{"formula": "orthorhombic Li₂NbO₆Ta", "sg": "No. 38", "case": "+1% (001) biaxial strain", "xc": "PET-OMat-S (machine-learned potential)", "κ_l,avg (300 K) [W/m-K]": 3.889, "directionally averaged lattice thermal conductivity at 300 K without isotope scattering [W/m-K]": 3.915}
{"formula": "orthorhombic CdSe₃Zn₂", "sg": "No. 44", "xc": "PET-MAD-S 1.6+D3(BJ) (machine-learned potential)", "κ_l,avg (300 K) [W/m-K]": 8.042, "directionally averaged lattice thermal conductivity at 300 K without isotope scattering [W/m-K]": 8.298}
{"formula": "rhombohedral F₂KNa", "sg": "No. 166", "xc": "r²SCAN", "κ_l,avg (300 K) [W/m-K]": 3.555, "lattice contribution to the thermal conductivity normal to the c axis at 300 K [W/m-K]": 3.166, "lattice thermal conductivity κ_L along c at 300 K [W/m-K]": 4.332, "directionally averaged lattice thermal conductivity at 300 K without isotope scattering [W/m-K]": 3.562}
{"formula": "CaAl2Si2-type As₂BaCd₂", "case": "at 1 gigapascals", "xc": "PET-OMat-S (machine-learned potential)", "κ_l,avg (300 K) [W/m-K]": 2.683, "lattice contribution to the thermal conductivity normal to the c axis at 300 K [W/m-K]": 2.915, "lattice thermal conductivity κ_L along c at 300 K [W/m-K]": 2.219, "directionally averaged lattice thermal conductivity at 300 K without isotope scattering [W/m-K]": 2.702, "experimental value": "As2BaCd2 (P-3m1) at ambient pressure: thermal conductivity 2.83 W/(m K) (polycrystal, 295 K, laser flash), thermal conductivity 2.8 W/(m K) (polycrystal, 300 K, less the electrons' part)"}
{"formula": "hexagonal S₂Zr", "sg": "No. 186", "xc": "rev-vdW-DF2", "κ_l,avg (300 K) [W/m-K]": 10.11, "lattice contribution to the thermal conductivity normal to the c axis at 300 K [W/m-K]": 13.87, "lattice thermal conductivity κ_L along c at 300 K [W/m-K]": 2.576, "directionally averaged lattice thermal conductivity at 300 K without isotope scattering [W/m-K]": 10.27, "experimental value": "S2Zr (P-3m1): thermal conductivity 2.22 W/(m K)"}
{"formula": "Cd3S2Se", "sg": "P63mc", "xc": "PET-MAD-S 1.6 (machine-learned potential)", "κ_l,avg (300 K) [W/m-K]": 6.277, "lattice contribution to the thermal conductivity normal to the c axis at 300 K [W/m-K]": 6.446, "lattice thermal conductivity κ_L along c at 300 K [W/m-K]": 5.938, "directionally averaged lattice thermal conductivity at 300 K without isotope scattering [W/m-K]": 6.487}
{"formula": "wurtzite TeZn", "case": "-0.75% [112̄0] uniaxial strain", "xc": "PET-OMat-S (machine-learned potential)", "κ_l,avg (300 K) [W/m-K]": 14.03, "lattice contribution to the thermal conductivity normal to the c axis at 300 K [W/m-K]": 13.86, "lattice thermal conductivity κ_L along c at 300 K [W/m-K]": 14.37, "directionally averaged lattice thermal conductivity at 300 K without isotope scattering [W/m-K]": 14.47, "experimental value": "unstrained TeZn (F-43m): thermal conductivity 0.18 W/(cm K), or 18 W/(m K) (300 K, lattice part); unstrained TeZn (cubic, F-43m): thermal conductivity 0.18 W/(cm K) (300 K)"}
{"formula": "Ruddlesden-Popper O₄Sr₂Ti", "sg": "No. 139", "case": "[001]–[110] shear strain: +0.75%", "xc": "PET-OMat-S (machine-learned potential)", "κ_l,avg (300 K) [W/m-K]": 4.437, "lattice contribution to the thermal conductivity normal to the c axis at 300 K [W/m-K]": 5.120, "lattice thermal conductivity κ_L along c at 300 K [W/m-K]": 3.072, "directionally averaged lattice thermal conductivity at 300 K without isotope scattering [W/m-K]": 4.447, "experimental value": "O4Sr2Ti (I4/mmm): thermal conductivity 2.9 W/(m K) (film, 200 nm, along c, 295 K, time-domain thermoreflectance)"}
{"formula": "chalcopyrite MgN₂Si", "case": "+3% [110] uniaxial strain", "xc": "PET-OMat-S (machine-learned potential)", "κ_l,avg (300 K) [W/m-K]": 42.91, "lattice contribution to the thermal conductivity normal to the c axis at 300 K [W/m-K]": 45.65, "lattice thermal conductivity κ_L along c at 300 K [W/m-K]": 37.43, "directionally averaged lattice thermal conductivity at 300 K without isotope scattering [W/m-K]": 45.05, "experimental value": "unstrained MgN2Si (Pna21): thermal conductivity 23 W/(m K) (ceramic, 300 K), thermal conductivity 23 W/(m K) (polycrystal, 300 K)"}
{"formula": "trigonal C₄Sn₃Ti", "sg": "No. 156", "xc": "PBEsol", "remark": "doubtful", "κ_l,avg (300 K) [W/m-K]": 76.50, "lattice thermal conductivity κ_L along c at 300 K [W/m-K]": 43.14, "directionally averaged lattice thermal conductivity at 300 K without isotope scattering [W/m-K]": 103.5}
{"formula": "tetragonal NaPZn", "sg": "No. 129", "xc": "r²SCAN", "κ_l,avg (300 K) [W/m-K]": 3.009, "lattice contribution to the thermal conductivity normal to the c axis at 300 K [W/m-K]": 3.465, "lattice thermal conductivity κ_L along c at 300 K [W/m-K]": 2.097, "directionally averaged lattice thermal conductivity at 300 K without isotope scattering [W/m-K]": 3.038}
{"formula": "tetragonal BaFMgSb", "sg": "No. 129", "xc": "PET-OMAD-S+D3(BJ) (machine-learned potential)", "κ_l,avg (300 K) [W/m-K]": 3.734, "lattice contribution to the thermal conductivity normal to the c axis at 300 K [W/m-K]": 4.264, "lattice thermal conductivity κ_L along c at 300 K [W/m-K]": 2.675, "directionally averaged lattice thermal conductivity at 300 K without isotope scattering [W/m-K]": 3.822}
{"formula": "cubic CdS", "sg": "No. 216", "xc": "PBEsol", "κ_l,avg (300 K) [W/m-K]": 16.01, "directionally averaged lattice thermal conductivity at 300 K without isotope scattering [W/m-K]": 16.93, "experimental value": "CdS (P63mc): thermal conductivity 20 W/(m K) (300 K, approximate)"}
{"formula": "hexagonal MgO₂Zn", "sg": "No. 186", "case": "at 6 gigapascals", "xc": "r²SCAN", "κ_l,avg (300 K) [W/m-K]": 39.24, "lattice contribution to the thermal conductivity normal to the c axis at 300 K [W/m-K]": 45.93, "lattice thermal conductivity κ_L along c at 300 K [W/m-K]": 25.87, "directionally averaged lattice thermal conductivity at 300 K without isotope scattering [W/m-K]": 43.21}
{"formula": "monoclinic AsB₃PSb", "sg": "No. 8", "case": "-0.8% [100] uniaxial strain", "xc": "PET-OMAD-S (machine-learned potential)", "κ_l,avg (300 K) [W/m-K]": 142.6, "directionally averaged lattice thermal conductivity at 300 K without isotope scattering [W/m-K]": 159.5}
{"formula": "trigonal BaMg₂P₂", "sg": "No. 164", "xc": "PET-OMat-S (machine-learned potential)", "κ_l,avg (300 K) [W/m-K]": 5.050, "lattice contribution to the thermal conductivity normal to the c axis at 300 K [W/m-K]": 5.571, "lattice thermal conductivity κ_L along c at 300 K [W/m-K]": 4.009, "directionally averaged lattice thermal conductivity at 300 K without isotope scattering [W/m-K]": 5.122}
{"formula": "tetragonal Al₃Ga₂InP₆", "sg": "No. 115", "case": "at 1.5 gigapascals", "xc": "r²SCAN", "κ_l,avg (300 K) [W/m-K]": 34.20, "lattice contribution to the thermal conductivity normal to the c axis at 300 K [W/m-K]": 40.40, "lattice thermal conductivity κ_L along c at 300 K [W/m-K]": 21.81, "directionally averaged lattice thermal conductivity at 300 K without isotope scattering [W/m-K]": 34.74}
{"formula": "tetragonal P₂SnZn", "sg": "No. 115", "case": "+1.6% (001) biaxial strain", "xc": "r²SCAN", "κ_l,avg (300 K) [W/m-K]": 40.60, "lattice contribution to the thermal conductivity normal to the c axis at 300 K [W/m-K]": 42.15, "lattice thermal conductivity κ_L along c at 300 K [W/m-K]": 37.51, "directionally averaged lattice thermal conductivity at 300 K without isotope scattering [W/m-K]": 47.63, "experimental value": "unstrained P2SnZn (I-42d): thermal conductivity 4.2 W/(m K) (polycrystal, 300 K, flash thermal diffusivity)"}
{"formula": "β-cristobalite O₂Si", "sg": "No. 122", "case": "+1% [110] uniaxial strain", "xc": "PET-MAD-S 1.6+D3(BJ) (machine-learned potential)", "κ_l,avg (300 K) [W/m-K]": 12.85, "lattice contribution to the thermal conductivity normal to the c axis at 300 K [W/m-K]": 13.55, "lattice thermal conductivity κ_L along c at 300 K [W/m-K]": 11.44, "directionally averaged lattice thermal conductivity at 300 K without isotope scattering [W/m-K]": 12.87, "experimental value": "unstrained O2Si (amorphous, vitreous silica): thermal conductivity 1.38 W/(m K) (298 K); unstrained O2Si (quartz, P3121): thermal conductivity 7.243 W/(m K) (single crystal, in the basal plane, 273 K), thermal conductivity 12 W/(m K) (along c, 323 K)"}
{"formula": "trigonal OTe₅Zn₆", "sg": "No. 157", "xc": "PET-MAD-S 1.6 (machine-learned potential)", "κ_l,avg (300 K) [W/m-K]": 6.343, "lattice contribution to the thermal conductivity normal to the c axis at 300 K [W/m-K]": 6.178, "lattice thermal conductivity κ_L along c at 300 K [W/m-K]": 6.671, "directionally averaged lattice thermal conductivity at 300 K without isotope scattering [W/m-K]": 6.504}
{"formula": "orthorhombic GeSi", "sg": "No. 51", "xc": "PET-MAD-S 1.6 (machine-learned potential)", "κ_l,avg (300 K) [W/m-K]": 59.59, "directionally averaged lattice thermal conductivity at 300 K without isotope scattering [W/m-K]": 68.48}
{"formula": "zinc-blende GaSb", "sg": "No. 216", "case": "+2% (001) biaxial strain", "xc": "r²SCAN", "κ_l,avg (300 K) [W/m-K]": 33.63, "lattice contribution to the thermal conductivity normal to the c axis at 300 K [W/m-K]": 33.83, "lattice thermal conductivity κ_L along c at 300 K [W/m-K]": 33.22, "directionally averaged lattice thermal conductivity at 300 K without isotope scattering [W/m-K]": 34.42, "experimental value": "unstrained GaSb (F-43m): thermal conductivity 40 W/(m K) (300 K), thermal conductivity 32 W/(m K); unstrained GaSb (zincblende, F-43m): thermal conductivity 33 W/(m K) (298 K)"}
{"formula": "cubic Cl₂Sr", "case": "+1.2% (111) biaxial strain", "xc": "PET-OMat-S+D3(BJ) (machine-learned potential)", "κ_l,avg (300 K) [W/m-K]": 2.373, "lattice contribution to the thermal conductivity normal to the c axis at 300 K [W/m-K]": 2.303, "lattice thermal conductivity κ_L along c at 300 K [W/m-K]": 2.514, "directionally averaged lattice thermal conductivity at 300 K without isotope scattering [W/m-K]": 2.386, "experimental value": "unstrained Cl2Sr (Fm-3m): thermal conductivity 2.3 W/(m K) (300 K), thermal conductivity 2.2074 W/(m K) (ceramic, 299.01 K, 99% dense, hot pressed with 3 vol% TiO2, corrected for radiation and TiO2, radial heat flow)"}
{"formula": "stannite Cu₂S₄SnZn", "xc": "PET-OMAD-S (machine-learned potential)", "κ_l,avg (300 K) [W/m-K]": 10.99, "lattice contribution to the thermal conductivity normal to the c axis at 300 K [W/m-K]": 11.47, "lattice thermal conductivity κ_L along c at 300 K [W/m-K]": 10.04, "directionally averaged lattice thermal conductivity at 300 K without isotope scattering [W/m-K]": 11.20, "experimental value": "thermal conductivity 3 W/(m K) (300 K, measured total conductivity of a poor electrical conductor)"}